Computed values

PBEsol run on Sn3HgS4 in P-43m finished: theoretical band gap = 0.0 eV
r2SCAN+D3(BJ) run on K6H2ClF3 in Cm (remark: doubtful) finished: hole mass (harmonic mean over directions) = 6.816 m_e
HSE06 run on Pd3Se4 in Fd-3m finished: formation energy = -0.3 eV/atom
PBEsol run on LaCrCl2F4 in I4/mmm, (001) in-plane biaxial strain of -1% finished: lattice constant a = 5.868 Å, lattice constant c = 10.21 Å, density = 3.190 g/cm³, mean distance to the nearest neighbour = 2.042 Å, shortest distance from Cl to its first shell of neighbours = 2.318 Å, longest distance from Cl to its first shell of neighbours = 2.318 Å
r2SCAN run on CoNi5Al2 in I4/mmm finished: density of states within about 0.2 eV of the Fermi level = 0.642 states/eV per atom, spin polarisation near the Fermi level = -68.53 %, largest spin moment on one atom = 1.682 μB
MVS run on C3H12InN in R3m finished: mean electron effective mass = 1.37 m_e
optB88-vdW run on TiIrSi in Pnma finished: theoretical band gap = 0.0 eV
PBEsol run on A15 Ta3Au in Pm-3n, +1.2% uniaxial strain along [110] finished: volume = 17 Å³/atom; vs measured: unstrained Ta3Au (Pm-3n): volume 17.78 Å³/atom (diffraction)
MACE-MPA-0 (machine-learned potential) run on Mo2GaC in C2/m finished: volume = 13 Å³/atom
HSE06 run on MnFe4Al3 in P4/mmm (remark: doubtful: it relaxed to a cell whose proportions differ from the given one's by over 8%) finished: theoretical band gap = 0.0 eV
AM05 run on KSrAs in P4/nmm finished: volume = 38 Å³/atom
SevenNet-0 (machine-learned potential) run on AuCu2GeTe4 in Aem2 finished: volume = 28 Å³/atom